DFT results

When Zn3S2Te (space group P3m1) (biaxially strained by +2% in the (0001) plane) is calculated with LDA, the atomic volume is 21.9 Å³/atom.
When W2Mo2Se3Te5 (space group P3m1) (+1.6% equibiaxial strain in (0001), other strain components zero) is calculated with rev-vdW-DF2, the strain energy is 6.287 meV atom⁻¹ and the average in-plane normal stress (+ tensile, − compressive) is 2.691 GPa.
When CsPbBrCl2 (space group P4/mmm) (+1.5% axial strain in the [001] direction) is calculated with PET-MAD-S 1.6 (machine-learned potential), the atomic volume is 38.8 Å³/atom.
We ran r2SCAN on AuAg2Sb (space group P-6m2) (remark: doubtful) and found that its average band velocity magnitude at EF is 10.07 10⁵ m/s.
We ran PET-OMAD-S (machine-learned potential) on Cs2InAlCl6 (space group Fm-3m) and found that its atomic volume is 29.7 Å³/atom.
When LaYCr2O6 (space group R3) (pressurized to 7.5 GPa) is calculated with PBEsol, the largest local magnetic moment (spin contribution) is 2.171 μ_B.
We ran LDA on LaAgO2 (space group R-3m) (-2% axial strain in the [0001] direction) and found that its calculated energy band gap is 2.78 eV.
We ran SevenNet-l3i5 (machine-learned potential) on MnCoS (space group P-43m) and found that its bulk modulus K is 159 GPa.
When InGaPAs (space group I212121) (-1% uniaxial strain along [010]) is calculated with PBEsol, the d_max from Ga to its first coordination shell is 2.471 angstrom and the average transverse strain is 0.338 %.
When Sn2Zn3O5 (space group Imm2) is calculated with PBEsol, the electron effective mass is 0.51 m_0.
We ran PBE on YSc2In3N6 (space group C2/m) (+1.5% biaxial strain in the (010) plane, other dimensions held) and found that its electron effective mass is 0.20 m_0.
When BaI2 (space group P-3m1) is calculated with r²SCAN+D3(BJ), the mass density is 4.176 g cm⁻³, the ⟨dNN⟩ is 3.455 angstrom, the lattice parameter along the a axis is 5.124 angstrom, the c is 6.840 angstrom and the shortest interatomic distance involving Ba is 3.455 angstrom. Experiment gives BaI2 (orthorhombic, Pnma) a density of 5.15 g/cm³ (298 K).
When Nb2Ti2CN3 (space group Cmmm) (-2.25% axial strain in the [001] direction) is calculated with PBE, the atomic volume is 10.4 Å³/atom.
We ran HSE06 on Cs2NaAlF6 (space group Fm-3m) (on the lattice of Cs2NaFeF6) and found that its calculated energy band gap is 9.50 eV.
When V3Zn (space group Pmm2) is calculated with PBE, the D(E) averaged from about 0.2 eV below to about 0.2 eV above EF is 1.185 states/eV per atom.
We ran r2SCAN on orthorhombic Ti3Sn (-1% axial strain in the [010] direction) and found that its d_max from Ti to its first coordination shell is 3.026 angstrom and its average transverse strain is 0.337 %.
We ran rSCAN on GeSi2O6 (space group C2) (biaxially strained by +2% in the (001) plane) and found that its calculated direct band gap is 5.346 eV.
We ran SevenNet-0 (machine-learned potential) on HfNbO4 (space group P21/c) and found that its G_Hill is 61.51 GPa, its VRH Young's modulus is 167.7 GPa, its ν_VRH is 0.363, its polycrystalline longitudinal elastic wave velocity vl is 6.216 km s⁻¹, its transverse acoustic velocity vT in polycrystalline form is 2.885 km s⁻¹ and its Debye temperature ΘD from the average sound velocity is 416.1 K.
When a 2D sheet of Nb2S3Se is calculated with r2SCAN, the formation energy from the elements is -1.14 eV/atom.
We ran PBEsol on WMnB8 (space group P2/m) (on the lattice of CrMnB8) and found that its D(E) averaged from about 0.2 eV below to about 0.2 eV above EF is 0.186 states/eV per atom, its spin polarization near EF is 22.00 % and its largest local magnetic moment (spin contribution) is 0.536 μ_B.
When KLaZr2O6 (space group Fm-3m) is calculated with HSE06@PBE, the calculated energy band gap is 4.67 eV.
We ran PBEsol on Mg5ZnO6 (space group P31m) (+3% biaxial strain in the (10-10) plane) (remark: doubtful) and found that its directionally averaged hole effective mass (harmonic mean) is 1.267 m_0.
We ran PW91 on CsZnCl3 (space group R-3m) and found that its calculated direct band gap is 3.226 eV.
We ran MACE-MPA-0 (machine-learned potential) on D022 Pd3Ta and found that its bulk modulus K is 229 GPa.
We ran r²SCAN+D3(BJ) on hcp Mg and found that its atomic volume is 22.0 Å³/atom. In experiments on it, the volume is 23.79 Å³/atom (diffraction).
When TiSi4C5 (space group R3m) is calculated with GFN1-xTB (tight binding) (remark: without LO-TO splitting), the highest Γ-point phonon frequency is 795 cm-1.
When MgScAlO4 (space group R3m) (biaxially strained by +1.5% in the (0001) plane) is calculated with PBEsol, the strain energy is 4.478 meV atom⁻¹ and the average in-plane normal stress (+ tensile, − compressive) is 4.290 GPa.
When Ag3Cu3Sn2 (space group Pmm2) (biaxially strained by +2% in the (001) plane) is calculated with r2SCAN (remark: doubtful), the strain energy is 3.973 meV atom⁻¹.
When GaAlP2 (space group P3m1) is calculated with PBEsol, the lowest optical phonon frequency at Γ (imaginary shown as negative) is 85.66 cm-1, the orientationally averaged electronic relative permittivity εr,∞ is 9.460 and the mean long-wavelength refractive index is 3.076.
We ran HSE06 on MnS2 (space group Pa-3) and found that its calculated energy band gap is 1.16 eV.
When CrFeCuGa (space group P4mm) (pressurized to 4 GPa) is calculated with PBE, the magnetization M is 0.00 μB per atom.
When Li2FeTe2 (space group P-4m2) (+1% equibiaxial strain in (001), other strain components zero) is calculated with PBEsol (remark: not the ground state), the magnetization M is 0.79 μB per atom.